{"formula": "Pb2Si3O6(TeO3)2", "sg": "P213", "xc": "HSE", "calculated band gap Eg [eV]": 5.01}
{"formula": "LaLuO₃", "sg": "Pnma, no. 62", "xc": "AMSET (on r2SCAN's bands)", "electron mobility in the photodiode [cm²/(V s)]": 2.9, "hole mobility in the photodiode [cm²/(V s)]": 2.8}
{"formula": "CaSc₂O₄", "sg": "Fd3̄m, no. 227", "xc": "r²SCAN", "formation energy per atom [eV atom⁻¹]": -3.67}
{"formula": "Li6SnGeSb6Te14", "sg": "R3", "case": "temperature: 600, bands: hse06, carriers: electrons, doping: 19", "xc": "AMSET without the carriers' screening of phonons (r2SCAN's bands fitted to HSE06's, with spin-orbit coupling)", "n-type Seebeck coefficient S (10¹⁹ cm⁻³, 600 K, AMSET) [μV/K]": -410}
{"formula": "Ta₉As", "sg": "Cmcm, no. 63", "xc": "r2SCAN+rVV10", "ratio of the two largest principal plasma energies (smaller/larger)": 0.51, "solar absorptance αs (flat surface) [%]": 39, "visible light transmittance of a film 10 nm thick [%]": 24, "plasmonic FOM (−Re ε/Im ε) at 633 nm": 0.00, "reflectivity R(λ = 633 nm) [%]": 54, "reflectance contrast between polarisations at 633 nm [points]": 2}
{"formula": "CaHgSiS4", "sg": "Ama2", "xc": "r2SCAN+rVV10", "mass per unit volume [g/cm^3]": 4.23, "atomisation energy per atom [eV atom⁻¹]": 3.97}
{"formula": "YbCu₂Al", "sg": "P6₃/mmc, no. 194", "case": "(112̄0) face", "xc": "r²SCAN", "workfunction [eV]": 4.02}
{"formula": "CuMg₅O₆", "sg": "C2, no. 5", "xc": "r2SCAN+U", "bulk modulus K [GPa]": 166}
{"formula": "Hf₂TiTaAl₃", "sg": "P6mm, no. 183", "xc": "fully quasi-harmonic phonons in HSE06 (with r2SCAN's k-mesh correction)", "HSE06 fully quasi-harmonic mean linear CTE at 300 K [10⁻⁶/K]": 7.7}
{"formula": "Mg₂CoH₆", "sg": "P4₂/mnm, no. 136", "xc": "r2SCAN, from the optical spectrum", "plasma frequency ωp of the free electrons [eV]": 2.50}
{"formula": "Bi₂O₃", "sg": "Pccn, no. 56", "measured": "volume = 17.62 Å³/atom (293 K, diffraction)", "xc": "HSE", "atomic volume [Å³/atom]": 19.2}
{"formula": "KNa₂CaFe₂(PO₄)₃", "sg": "C2/c, no. 15", "xc": "r2SCAN+U", "atomic volume [Å³/atom]": 12.3}